Computed values

Ba2PbS3 (P-3m1) by DFT-LDA -> calculated Eg (direct) 1.815 eV
Al4Cu2PtIr (Cmm2) by WC -> density of electronic states g(E) within roughly 0.2 eV on either side of the Fermi level 0.272 states/eV per atom
La4O4TeS (Cmmm) by HSE06 hybrid DFT -> bulk modulus B0 74 GPa
CdSrBaP2 (Cmc21), constrained to the BaSrZnP2 lattice by GLLB-SC -> calculated Eg (direct) 2.036 eV
Sn2Cd3SeTe4 (I4mm) by r2SCAN+SOC -> calculated energy gap 0.0 eV
NbTa2Ti3C6 (P-3m1) by DFT (PBEsol) -> E_f -0.8 eV/atom
Hf2N2S (P-3m1) by HSEsol -> calculated Eg (direct) 2.888 eV
AlGaIn3N5 (R3m) by r2SCAN meta-GGA -> conduction-band effective mass 0.08 m₀
Ba2Ni2In (R-3m), at 1 GPa by HSE06 hybrid DFT -> calculated energy gap 0.0 eV
AgFeBa2 (R3m), constrained to the Ba2FeLi lattice by DFT (PBEsol) -> mean nearest-neighbour distance 2.981 Å, Ag-site bond length averaged over the 3 nearest neighbours 2.606 Å
NaSmO2 (I41/amd) by HSE06 hybrid DFT -> net magnetization 1.2 Bohr magnetons per atom
Ba2Er2O5 (C2/m), +2.25% biaxial strain in the (010) plane by DFT (PBEsol) -> volume per atom 17 Å³ per atom
α-vanadium pentoxide, uniaxial strain ∥ [010]: +1.5% by MACE-MPA-0 (machine-learned potential) (remark: doubtful: it relaxed to a cell whose proportions differ from the given one's by over 8%) -> volume per atom 14 Å³ per atom; vs observed: unstrained V2O5 (Pmmn): volume 12.80 Å³/atom (292 K, diffraction)
BaLi2Se2 (P-3m1) by DFT (PBEsol) -> calculated energy gap 2.4 eV
Pd2Ti (I4/mmm), uniaxial strain ∥ [100]: +1% by PET-OMAD-S (machine-learned potential) -> volume per atom 15 Å³ per atom
Zn2Mg2Na4SbAs3 (Fmm2) by PET-OMAD-S (machine-learned potential) -> volume per atom 23 Å³ per atom
Zr2Sc8CdMg (I4/mmm) by SCAN+rVV10 -> density of electronic states g(E) within roughly 0.4 eV on either side of the Fermi level 1.336 states/eV per atom
Fe2YLaGe2Si4 (Amm2), constrained to the LaYRu2Ge2Si4 lattice by DFT (PBEsol) -> calculated energy gap 0.0 eV
KNaSrSn (F-43m) by PBEsol on HSE06 bands+SOC -> one-third of the trace of the electron mobility tensor at 300 K 126.8 cm² V⁻¹ s⁻¹, hole mobility μh at 300 K (averaged over directions) 13.47 cm² V⁻¹ s⁻¹
PtCa2H4 (I4/mmm) by BEEF-vdW -> θD from the mean sound velocity 336.8 K
Hf2Mo (I4/mmm), on the lattice of Ti2Mo by DFT-LDA -> calculated energy gap 0.0 eV
AgPd5S (P4/mmm) by PET-OMat-S (machine-learned potential) -> Hill shear modulus 36.51 GPa, VRH Young's modulus 100.7 GPa, stiffness matrix element C11 178.6 GPa, stiffness matrix element C12 128.7 GPa, stiffness matrix element C13 107.4 GPa, stiffness matrix element C33 200.5 GPa
AlNi2Mg (P4/mmm) by DFT (PBEsol) (remark: without LO-TO splitting) -> highest optical phonon frequency at Γ 328 cm^-1
La2PtMgN (P4/mmm) by PET-OMat-S (machine-learned potential) -> bulk modulus B0 81 GPa